Calculated properties

Compound & Symmetry & System & measured & Method & Result \\
\hline
Mg6Sn2Sb (magnesium tin antimonide) & P-3m1, #164 & - & - & r2SCAN & magnetic moment per atom 0.0 μB/atom \\
Cu3P & P63cm & - & volume 12.61 Å³/atom (diffraction) & r2SCAN+rVV10 & volume 12 A^3/atom \\
SrAl13Bi3Sb10Te & P3m1 & - & - & r2SCANh & formation energy per atom -0.3 eV per atom \\
Sc4AsSe4 & I4/m & - & - & Meep, on r2SCAN & wire-grid polarisation extinction ratio for 365 nm light 17.3 dB; transmission of the wire grid at 365 nm 70 % \\
Po1 S2 & P-3m1, #164 & - & - & vdW-DF-cx & formation energy per atom -0.1 eV per atom \\
Ba4Bi2S (barium bismuth sulfide) & Pbam, #55 & (001) surface plane & - & r2SCAN+rVV10 & surface energy per unit area 0.5 J m⁻² \\
Bi3 Cl16 Li3 Pb1 Zn1 & P2, #3 & - & - & an optimally tuned hybrid with spin-orbit coupling & computed band gap 4.3 eV \\
Sr3PbS4 (strontium lead sulfide) & Pm-3m, #221 & - & - & r2SCAN+rVV10 & G 34 GPa; Young modulus 84 GPa \\
Ga3S4 (gallium sulfide) & P-3m1, #164 & spin-orbit: if heavy & - & r2SCAN with the coupling to phonons & electronic heat capacity coefficient calculated with r2SCAN, after any correction for spin-orbit interaction 17.07 mJ/(mol K²) \\
InAlN2 & P-4m2 & - & Al0.5In0.5N (alloy, wurtzite, P63mc): optical gap 2.56 eV (film, sputtered on sapphire, degenerate n-type 10^20-10^21 cm-3, Burstein-Moss shifted) & r2SCAN & computed E_g^dir 1.54 eV \\
ordered K1.5Na0.5MgSiO4 & P-4, #81 & - & - & r2SCAN+rVV10 & computed band gap 4.8 eV \\
Ca1 I3 La1 Si1 & P-3m1, #164 & - & - & r2SCAN & decomposition energy ΔE_d (compound minus competing phases) 13 meV atom⁻¹ \\
Ta7O16(BO3) & Pm & - & - & r2SCAN & B_0 146 GPa \\
Li1 Pt1 S3 Sb1 & P212121, #19 & - & - & r2SCAN+rVV10 & B_0 39 GPa \\
C16 Zr2Ni & I4/mcm, #140 & no spin & Zr2Ni (I4/mcm): formation enthalpy -93.61 kJ/mol, or -0.3234 eV/atom (298 K, direct synthesis calorimetry) & r2SCAN & formation energy per atom -0.3 eV per atom \\
intermetallic W2CuGaAl4 & P-4m2, #115 & - & - & r2SCAN & formation energy per atom -0.2 eV per atom \\